{"formula": "epsilon-Au3In", "case": "+1.6% uniaxial strain parallel to [100]", "experiment": "unstrained Au3In (Pmmn): volume = 17.98 Å³/atom (diffraction)", "xc": "PBEsol", "average volume per atom [Å³ per atom]": 17.9}